First-principles data

We ran MACE-MPA-0 (machine-learned potential) on Zn3V2O8 (P-1) (at 15 GPa) and found that its volume is 11 Å³ per atom.
When TaVGe (Fmmm, no. 69) is calculated with r2SCAN+SOC, the volume is 16 Å³ per atom.
We ran r2SCAN on Ag2HgSiOTe3 (Cm) and found that its volume is 28 Å³ per atom.
We ran rev-vdW-DF2 on Ni3C (R-3c) (+2.4% biaxial strain in the (0001) plane) and found that its volume is 10 Å³ per atom.
We ran OFR2 on Ba2ErPO6 (Fm-3m) and found that its volume is 13 Å³ per atom.
We ran LDA on tetragonal SiS2 (I-42d, no. 122) and found that its volume is 21 Å³ per atom. Experiment gives it a volume of 21.34 Å³/atom (diffraction).
When AlSb (P42/mnm) is calculated with TM, the volume is 30 Å³ per atom. Experiment gives AlSb (F-43m) a volume of 28.86 Å³/atom (diffraction).
We ran PBEsol on Rb2MgGeTe4 (I-42m, no. 121) and found that its volume is 34 Å³ per atom.
We ran SCAN+rVV10 on Ti2PdNi3Al2 (P-4m2, no. 115) and found that its volume is 13 Å³ per atom.
We ran SevenNet-0 (machine-learned potential) on Tl2PbCl4 (C2/m, no. 12) (remark: doubtful: it relaxed to a cell whose proportions differ from the given one's by over 8%) and found that its volume is 35 Å³ per atom.
When Y2Ir2In (Immm, no. 71) (-3% isotropic strain within the (100) plane) is calculated with HSE06, the volume is 21 Å³ per atom.
We ran PET-OMAD-S (machine-learned potential) on Nb2W2CN3 (Pmm2) and found that its volume is 10 Å³ per atom.
When KLiBeTe2 (P3m1, no. 156) is calculated with vdW-DF3-opt2, the volume is 26 Å³ per atom.
When Rh3CuAl4 (P4/mmm) is calculated with BEEF-vdW, the volume is 14 Å³ per atom.
When NaNbSe3 (R-3, no. 148) is calculated with SOGGA11, the volume is 29 Å³ per atom.
When MgCdTe2 (Pmn21, no. 31) is calculated with SevenNet-l3i5 (machine-learned potential), the volume is 35 Å³ per atom.
We ran PBEsol on Mn2Ge (P63/mmc) (+0.5% biaxial strain in the (0001) plane) and found that its volume is 12 Å³ per atom.
When Li2TlSb (Fm-3m) is calculated with r2SCAN, the volume is 22 Å³ per atom.
We ran PBEsol on ZrInSb2 (Amm2, no. 38) and found that its volume is 24 Å³ per atom.
When Ba4N2FBr (R-3m) is calculated with HSE06, the volume is 26 Å³ per atom.
When BaSrSnGe (Amm2, no. 38) is calculated with r2SCAN+D3(BJ)-ATM+SOC, the volume is 34 Å³ per atom.
We ran PBEsol+D3(BJ) on C2ClNO (P-1, no. 2) (at 6 gigapascals) and found that its volume is 12 Å³ per atom.
We ran PET-OMAD-S (machine-learned potential) on PdCu2In (P4/mmm) and found that its volume is 14 Å³ per atom.
We ran LDA on InGa2BPN3 (Cm) and found that its volume is 12 Å³ per atom.
We ran rev-vdW-DF2 on GeAlSbSe (P3m1, no. 156) and found that its volume is 28 Å³ per atom.
When Fe2CoPt6Ni3 (C2/m, no. 12) is calculated with optPBE-vdW, the volume is 14 Å³ per atom.
We ran HSE06 on Hf3Si5 (P-62m) and found that its volume is 16 Å³ per atom.
We ran PBEsol on La2InSi2 (Immm, no. 71) and found that its volume is 24 Å³ per atom.
We ran LDA on Ge4C (C2/m, no. 12) and found that its volume is 17 Å³ per atom.
When Fe3GaSn2 (P6/mmm, no. 191) is calculated with HSE12, the volume is 18 Å³ per atom.
We ran r2SCAN+rVV10 on PbCdS2 (C2/m) and found that its volume is 23 Å³ per atom.
We ran rev-vdW-DF2 on KCuTe (P63/mmc, no. 194) and found that its volume is 29 Å³ per atom. Experimentally, it has a volume of 28.57 Å³/atom (diffraction).